zinc [P6/mmm, #191]
functional: PBE+D3
volume: 14.7 Å^3/atom
measured: Zn (P63/mmc): volume = 15.21 Å³/atom (diffraction)

Mn7Zn5B3 [Pmma]
functional: DFT (PBE)
volume: 11.4 Å^3/atom

Pt2PdNiSi4 [Pm]
functional: PET-OMat-S (machine-learned potential)
volume: 14.5 Å^3/atom

C15 Mo$_2$Zr
functional: PET-OMat-S (machine-learned potential)
volume: 18.4 Å^3/atom
measured: volume = 18.15 Å³/atom (diffraction)

LiPF6 [R-3], +1% biaxial strain in the (0001) plane
functional: PBE+D4
volume: 11.2 Å^3/atom

Zr$_4$CBi$_4$ [I4/mmm, #139]
functional: LAK
volume: 34.6 Å^3/atom

ReMo$_3$S$_8$ [Pmm2, #25]
functional: r2SCAN+rVV10
volume: 18.0 Å^3/atom

Sn4C3Ge [P3m1]
functional: rev-vdW-DF2
volume: 19.0 Å^3/atom

ordered Si$_{0.5}$Ge$_{0.5}$ [R3m, #160]
functional: DFT (LDA)
volume: 20.6 Å^3/atom

ordered Ge$_{0.4}$Si$_{0.6}$ [R-3m, #166]
functional: PET-OMat-S (machine-learned potential)
volume: 21.6 Å^3/atom

RbLiTa2O6 [Amm2], -3% biaxial strain in the (001) plane
functional: PET-MAD-S 1.6 (machine-learned potential)
volume: 12.3 Å^3/atom

AlCu$_3$Pd$_3$Fe [P-4m2, #115], under biaxial strain of +2.4% in the (001) plane
functional: PET-OMat-S (machine-learned potential)
volume: 13.7 Å^3/atom

SnSi2O6 [C222]
functional: DFT (PBEsol)
volume: 16.3 Å^3/atom

ordered Sn$_{1.5}$Ge$_{0.5}$C [P6$_3$mc, #186]
functional: PET-OMat-S (machine-learned potential)
volume: 20.3 Å^3/atom

AgAuO$_8$Cl$_2$ [R3m, #160]
functional: MACE-MPA-0+D3(BJ) (machine-learned potential)
volume: 18.9 Å^3/atom

CaCdSn2 [P4/mmm]
functional: optB88-vdW
volume: 26.2 Å^3/atom